DFT results

1. LiInS2 (Pmmm): DFT (PBE) volume 25.3 Å³/atom; vs measured: LiInS2 (Pna21): volume = 22.43 Å³/atom (diffraction)
2. SnGe3 (P3m1): DFT (PBEsol) volume 25.7 Å³/atom
3. rhombohedral KLiNb$_{2}$O$_{6}$ (R3): DFT (PBE) (remark: doubtful; without LO-TO splitting) top optical phonon 889 cm-1
4. Sb$_{4}$S$_{3}$SeTe$_{2}$, atomically thin sheet: PET-OMat-S (machine-learned potential) (remark: without LO-TO splitting) top optical phonon 247 cm-1
5. tetragonal Ge$_{5}$S$_{2}$SeTe$_{2}$ (I4mm): optB88-vdW energy of formation -0.24 eV/atom
6. Ru7Ni3 (Amm2), -1.6% biaxial strain in the (100) plane: DFT (PBE) lattice constant a 4.289 Å, lattice constant b 2.647 Å, lattice constant c 22.38 Å, density 11.55 g/cm³, mean distance to the nearest neighbour 2.550 Å, shortest distance from Ni to its first shell of neighbours 2.454 Å
7. orthorhombic SnSi$_{2}$ (Imm2): DFT-LDA computed band gap 0.19 eV
8. orthorhombic BaTiO$_{3}$ (Amm2): DFT (PBE) volume 13.5 Å³/atom; vs measured: volume = 12.85 Å³/atom (diffraction)
9. rhombohedral BaMgSe$_{2}$ (R$\bar{3}$m), under 6 GPa: PBE+D4 computed smallest direct gap 2.276 eV
10. CrFe3O6 (R3), -2% biaxial strain in the (0001) plane: DFT (PBE) net moment 0.20 μB/atom
11. TiRu6Ge3Si3 (P3m1): DFT (PBE) density 8.159 g/cm³, mean distance to the nearest neighbour 2.475 Å, lattice constant a 5.403 Å, lattice constant c 7.699 Å, mean distance from the Ru site to its 10 nearest neighbours 2.630 Å
12. hexagonal ThZn$_{2}$ (P6/mmm), fixed ThNi$_{2}$ cell: r2SCAN meta-GGA mean distance to the nearest neighbour 2.574 Å, mean distance from the Zn site to its 3 nearest neighbours 2.353 Å
13. rhombohedral Mg$_{2}$SiGeO$_{6}$ (R3): AM05 volume 9.4 Å³/atom
14. InGaN2 (R3m): HSEsol computed smallest direct gap 1.063 eV; vs measured: In0.5Ga0.5N (alloy, wurtzite, P63mc): band gap = 1.75 eV (film, 295 K, optical absorption)
15. hexagonal ScAlSi (P$\bar{6}$m2): r2SCAN meta-GGA density of states within about 0.4 eV of the Fermi level 0.229 states/eV per atom
16. tetragonal InGaSe$_{2}$ (P4/mmm): PW91 energy of formation -0.45 eV/atom
17. hexagonal SiO$_{2}$ (P6$_{2}$22), +0.5% (0001) biaxial strain: DFT (PBEsol) (remark: doubtful) hole mass (harmonic mean over directions) 3.008 m_e
18. Hf4RuN5 (I4/mmm): PET-MAD-S 1.6 (machine-learned potential) elastic constant C44 9.35 GPa, Poisson's ratio (Hill average) 0.377
19. trigonal SnHf$_{3}$O$_{8}$ (P3m1): HSE06@PBE computed band gap 5.55 eV
20. trigonal CsRbZrF$_{6}$ (P$\bar{3}$m1): DFT (PBEsol) computed smallest direct gap 6.983 eV
21. tetragonal Cd$_{2}$SSe (P4/mmm): PET-OMat-S (machine-learned potential) volume 22.3 Å³/atom
22. TiMo (Cmmm), +1% uniaxial strain along [010], other dimensions held: DFT-LDA (remark: without LO-TO splitting) top optical phonon 239 cm-1
23. tetragonal HfZr$_{3}$O$_{8}$ (P$\bar{4}$m2), uniaxial strain ∥ [110]: +0.8%: PET-OMat-S (machine-learned potential) volume 11.5 Å³/atom
24. tetragonal SnSi$_{3}$ (P$\bar{4}$m2): GFN1-xTB (tight binding) bulk modulus 80 GPa
25. trigonal SiGe (P3m1), +3.6% [11$\bar{2}$0] uniaxial strain, lateral dimensions fixed: DFT (PBEsol) (remark: doubtful: the gap is so narrow that the bands may be crossed or inverted) computed smallest direct gap 0.054 eV
26. hexagonal PbGe$_{3}$ (P$\bar{6}$m2): RPBE energy of formation 0.17 eV/atom
27. orthorhombic RbCrNb$_{2}$O$_{7}$ (Pmc2$_{1}$): PBE+U net moment 0.27 μB/atom
28. MoSi2-type Zr2Pd (I4/mmm): r²SCAN+rVV10 elastic Debye temperature 315.2 K
29. rutile GeO$_{2}$: GW (G₀W₀@PBEsol) computed band gap 3.67 eV; vs measured: band gap = 4.68 eV (rutile, 10 K, optical absorption)
30. rhombohedral AlBNAs (R3m): RPBE volume 12.9 Å³/atom
31. rhombohedral Hf$_{2}$RuNiSi$_{2}$ (R$\bar{3}$m), under 6 GPa: DFT (PBE) density of states within about 0.2 eV of the Fermi level 0.270 states/eV per atom
32. monoclinic Hf$_{3}$ZrO$_{8}$ (P2/m): MACE-MPA-0 (machine-learned potential) energy of formation -3.65 eV/atom